{"compound": "carbon (C)", "space_group": "Fmmm", "system": "isolated sheet, 3 layers thick", "experimental value": "C (graphene monolayer, P63/mmc): work function 4.65 eV (monolayer, ultraviolet photoemission spectroscopy)", "method": "DFT-HSE06", "remark": "doubtful", "work function [eV]": 4.3}
{"compound": "WC-type tantalum nitride", "system": "(11-20) slab, 8.9 Å thick", "experimental value": "TaN (phase not stated): work function 4.3 eV (film, approximate, gate metal)", "method": "AM05", "work function [eV]": 4.4}
{"compound": "In3P2As", "space_group": "I4/mmm", "system": "(100) slab, 7.8 Å thick", "method": "DFT-PBEsol", "work function [eV]": 4.8}
{"compound": "Ti2GaAs3", "space_group": "P-6m2", "system": "(11-20) surface, 7.2 Å film", "method": "DFT-r2SCAN", "work function [eV]": 4.9}
{"compound": "Ti2GaSeS2", "space_group": "C2", "system": "(100) slab, 10.6 Å thick", "method": "DFT-PBEsol", "work function [eV]": 3.9}
{"compound": "Ru2CuAl", "space_group": "Pmn2_1", "system": "(100) slab, 8.6 Å thick", "method": "DFT-PBEsol", "work function [eV]": 4.9}
{"compound": "VCrCl6", "system": "isolated sheet", "method": "DFT-PBEsol", "work function [eV]": 5.8}
{"compound": "PdTiMoS6", "space_group": "Cm", "system": "isolated sheet, 2 layers thick", "method": "PBE+D3(BJ)", "remark": "doubtful", "work function [eV]": 5.6}
{"compound": "FePtNi", "space_group": "P3m1", "system": "(11-20) slab, 6.6 Å thick", "method": "DFT-PBEsol", "work function [eV]": 4.7}
{"compound": "RuNiSi2", "space_group": "P21", "system": "(001) surface, 4.6 Å film", "method": "DFT-PBEsol", "work function [eV]": 4.5}
{"compound": "LaMnAs", "space_group": "P4/nmm", "system": "(100) slab, 8.0 Å thick", "method": "DFT-PBE", "work function [eV]": 2.6}
{"compound": "molybdenum dioxide (MoO2)", "system": "(100)-oriented film, ca. 9 Å thick, outermost oxygen exchanged for selenium", "method": "DFT (LDA)", "remark": "doubtful", "work function [eV]": 5.2}
{"compound": "nickel monoaluminide (NiAl)", "system": "(110)-oriented film, film thickness ~8 Å", "method": "DFT-PBE", "work function [eV]": 4.6}
{"compound": "yttrium monochloride (YCl)", "space_group": "R-3m", "system": "isolated sheet, 1 monolayer", "method": "rev-vdW-DF2", "work function [eV]": 5.0}
{"compound": "NbMoS4", "space_group": "Cm", "system": "isolated sheet, 2 layers thick", "method": "DFT (LDA)", "work function [eV]": 6.3}
{"compound": "In2GaAsSb2", "space_group": "Imm2", "system": "(010) slab, 13.5 Å thick", "method": "rVV10", "remark": "doubtful", "work function [eV]": 4.6}